First-principles data

- sodium silver chloride NaAgCl2 (space group P-3m1), -0.75% equibiaxial strain in (0001): LDA volume 20 Å³/atom
- In3NP2 (space group P3m1): PET-MAD-S 1.6 (machine-learned potential) volume 22 Å³/atom
- Au2Al (space group P63/mmc): PBEsol volume 16 Å³/atom
- potassium bismuth ruthenium oxide KBiRu2O6 (space group Imm2), -1.5% strain applied along the [001] axis: r2SCAN volume 12 Å³/atom
- calcium lead hafnium oxide CaPbHf2O6 (space group P4/mmm): MACE-MPA-0 (machine-learned potential) volume 14 Å³/atom
- Pb2ZrTiO6 (space group P4mm), -1.2% biaxial strain in the (001) plane: PBEsol volume 13 Å³/atom
- titanium tantalum silicide TiTaSi4 (space group F222), 4 GPa: MACE-MPA-0 (machine-learned potential) volume 14 Å³/atom
- δ-H3AlO3: PBE+D3(BJ) volume 7 Å³/atom [experiment: H3AlO3 (P21/c): volume = 7.54 Å³/atom (diffraction)]